Simulation summary

1. Ti2PbCN2 [P3m1]: GGA-PBE (remark: doubtful: so small a gap may close between the k-points) calculated E_gap 0.1 eV
2. hexagonal TiCrIr2B2 [P-62m]: GGA-PBE atomic volume 11 Å³ per atom
3. WC [P63mc]: GGA-PBE atomic volume 13 Å³ per atom; vs observed: WC (P-6m2): volume = 10.38 Å³/atom (300 K, diffraction)
4. Fe2Mn [I4/mmm], -4.5% uniaxial strain along [110]: MEAM (force field) E_strain 1.893 meV per atom, uniaxial stress (tension positive) -0.574 GPa
5. rhombohedral B2NP [R3m], (0001)-plane biaxial strain: -0.75%: GGA-PBE (remark: without LO-TO splitting) highest Γ-point phonon frequency 977 cm⁻¹
6. FeB-type YPt [Pnma], -2.4% uniaxial deformation along [001]: GGA-PBEsol DOS within ~0.2 eV of EF 0.554 states/eV per atom, E_strain 4.266 meV per atom, uniaxial stress (tension positive) -2.517 GPa
7. orthorhombic ordered Hf0.75Zr0.25N [Cmmm], (001)-plane biaxial strain: -1.5%: GGA-PBEsol longest N bond length in the first coordination shell 2.276 Å, strain along the (001) plane normal 1.089 %
8. hexagonal Sc4HgPb [P-6m2]: GGA-PBE formation enthalpy -0.4 eV per atom
9. RuAg [Cmmm]: GGA-PBEsol cell parameter a 2.754 Å, unit-cell edge length b 4.563 Å, c 4.811 Å, D_calc 11.48 g/cm3, mean nearest-neighbour distance 2.665 Å, shortest Ru nearest-neighbour distance 2.665 Å
10. rhombohedral Ga3B2P3Sb2 [R3m]: PET-OMAD-S (machine-learned potential) single-crystal elastic constant C44 34.25 GPa
11. hexagonal LaZn3Si2 [P6/mmm]: GGA-PBEsol DOS within ~0.2 eV of EF 0.446 states/eV per atom
12. trigonal Cs2LiPb3I9 [P-3m1]: PET-OMAD-S (machine-learned potential) (remark: without LO-TO splitting) highest Γ-point phonon frequency 127 cm⁻¹
13. B12GeC2 [Cm]: GGA-PBEsol atomic volume 8 Å³ per atom
14. TaPtAl2 [I4/mmm]: PET-OMat-S (machine-learned potential) Voigt–Reuss–Hill shear modulus 21.28 GPa, Hill-averaged Young's modulus 61.20 GPa, single-crystal elastic constant C11 226.4 GPa, single-crystal elastic constant C12 155.7 GPa, single-crystal elastic constant C13 155.8 GPa, single-crystal elastic constant C33 156.6 GPa
15. hexagonal Zr5Sn3 [P63/mcm]: PW91 atomic volume 23 Å³ per atom
16. cubic RbKTiCl6 [F-43m], uniaxial [001] strain of +1%, laterally clamped: PET-OMAD-S (machine-learned potential) E_strain 0.172 meV per atom, uniaxial stress (tension positive) 0.206 GPa
17. trigonal Mn2ZnTe3 [P-3m1]: MACE-MPA-0 (machine-learned potential) atomic volume 24 Å³ per atom
18. tetragonal MnGe4Se2Te3 [I4mm], +1% uniaxial deformation along [001]: GGA-PBE cell parameter a 4.127 Å, c 29.72 Å, D_calc 5.814 g/cm3, mean nearest-neighbour distance 2.789 Å, shortest Ge nearest-neighbour distance 2.618 Å, longest Ge bond length in the first coordination shell 3.390 Å
19. Y2TaNbO8 [C2], +1.5% uniaxial strain along [001]: MACE-MPA-0 (machine-learned potential) (remark: without LO-TO splitting) highest Γ-point phonon frequency 770 cm⁻¹
20. α-Sn: GGA-PBE ν (Hill average) 0.261, calculated Vickers hardness (empirical relation) 3.043 GPa, longitudinal sound speed in the polycrystalline material 3.418 km s⁻¹, isotropic aggregate VS 1.943 km s⁻¹, Debye characteristic temperature from elastic data 193.1 K; vs observed: Debye temperature = 210 K (gray); Sn (I41/amd): Vickers hardness = 0.05 GPa, longitudinal speed of sound = 3380 m/s (293 K), transverse speed of sound = 1670 m/s (298 K, rolled); Sn (beta (white tin), I41/amd): Poisson's ratio = 0.33
21. trigonal ordered Ga0.5Al0.5P [P3m1]: GGA-PBEsol wavenumber of the lowest-lying optical phonon at the Brillouin zone centre (negative if imaginary) 86.76 cm⁻¹, average electronic part of the relative permittivity 9.464, mean long-wavelength refractive index 3.076
22. orthorhombic Ca2AgPb [Amm2]: GGA-PBEsol calculated E_gap 0.0 eV
23. monoclinic RhCu2Al6 [C2/m], under 15 GPa: r²SCAN cell parameter a 7.850 Å, unit-cell edge length b 5.661 Å, c 6.313 Å, D_calc 4.962 g/cm3, mean nearest-neighbour distance 2.401 Å, shortest Rh nearest-neighbour distance 2.420 Å
24. h-YFeO3 [P63/mmc], (0001)-plane biaxial strain: +3%: GGA-PBEsol (remark: not the ground state) atomic volume 12 Å³ per atom; vs observed: unstrained YFeO3 (Pnma): volume = 11.19 Å³/atom (diffraction)